HSE06 hybrid DFT predicts that a neutral S vacancy (site 1 of 3) in La3CdAlS7 (P63) (24-atom cell) has a calculated largest E$_{g}$ near the Fermi energy of 1.933 eV and a calculated ε(lowest unoccupied) − ε(highest occupied) of 1.933 eV.
DFT-LDA gives the W$_\text{Ti}$ defect in tialite (aluminum titanate) (1 in 6) a calculated largest E$_{g}$ near the Fermi energy of 2.849 eV and a calculated ε(lowest unoccupied) − ε(highest occupied) of 0.015 eV.
HSE03 predicts that the O$_\text{N}$ defect in P$_{4}$N$_{3}$Cl$_{11}$ (R3, no. 146) (1 in 6) has a calculated largest E$_{g}$ near the Fermi energy of 1.781 eV, a calculated ε(lowest unoccupied) − ε(highest occupied) of 1.781 eV, a M$_{tot}$ per cell of 1 μB and a maximum atom-resolved spin moment of 0.218 μB.
HSE06 hybrid DFT gives chalcopyrite CuGaS2 (I-42d) a calculated largest E$_{g}$ near the Fermi energy of 2.182 eV and a calculated ε(lowest unoccupied) − ε(highest occupied) of 2.182 eV. Measurements on it find a band gap of 2.44 eV (chalcopyrite).
HSE06 hybrid DFT predicts that the V$_\text{O}^{0}$ defect (site 2 of 6) in CdSnO$_{2}$ (Pm, no. 6) (24-atom cell) has a calculated largest E$_{g}$ near the Fermi energy of 0.637 eV and a calculated ε(lowest unoccupied) − ε(highest occupied) of 0.637 eV.
SCAN0 predicts that the V$_\text{As}^{0}$ defect (next to 3 Al and 1 Ga) in GaAl$_{3}$PAs$_{3}$ (P3m1, no. 156) (32-atom cell) (remark: doubtful) has a calculated largest E$_{g}$ near the Fermi energy of 0.784 eV, a M$_{tot}$ per cell of 0.500 μB and a maximum atom-resolved spin moment of 0.054 μB.
PBE0 predicts that H substituting for O (next to 2 Si) in K2NiF4-type Ca2SiO4 (I4/mmm) (1 in 20) has a calculated largest E$_{g}$ near the Fermi energy of 4.863 eV, a calculated ε(lowest unoccupied) − ε(highest occupied) of 1.823 eV, a M$_{tot}$ per cell of 1 μB and a maximum atom-resolved spin moment of 0.106 μB.
HSE06 hybrid DFT gives a neutral I vacancy (3-fold site) in Na2YAgI6 (R3) (30-atom cell) a calculated largest E$_{g}$ near the Fermi energy of 3.562 eV, a calculated ε(lowest unoccupied) − ε(highest occupied) of 0.212 eV, a M$_{tot}$ per cell of 1 μB and a maximum atom-resolved spin moment of 0.175 μB.
r²SCAN0 gives the V$_\text{Te}^{0}$ defect (3-fold site) in TeAs$_{2}$ (P-3m1, no. 164) (63-atom cell) a calculated largest E$_{g}$ near the Fermi energy of 0.731 eV and a calculated ε(lowest unoccupied) − ε(highest occupied) of 0.731 eV.
DD-RSH-CAM predicts that the S$_\text{Sn}^{0}$ defect (site 2 of 2) in Zr$_{2}$Sn$_{3}$S$_{10}$ (P-3m1, no. 164) (45-atom cell) has a calculated largest E$_{g}$ near the Fermi energy of 2.001 eV and a calculated ε(lowest unoccupied) − ε(highest occupied) of 2.001 eV.
AM05 predicts that the W$_\text{Ba}$ defect in NiAs-type barium oxide (P6$_{3}$/mmc, no. 194) (1 in 18) (remark: doubtful: the moment doesn't fit the electron count, so bands are partly filled on this k-mesh) has a calculated largest E$_{g}$ near the Fermi energy of 2.097 eV and a calculated ε(lowest unoccupied) − ε(highest occupied) of 0.000 eV. When undoped BaO (Fm-3m) is measured, the band gap is 3.95 eV.
DFT (PBEsol) gives MgZnSnO$_{4}$ (Imma, no. 74) a calculated largest E$_{g}$ near the Fermi energy of 1.450 eV and a calculated ε(lowest unoccupied) − ε(highest occupied) of 1.450 eV.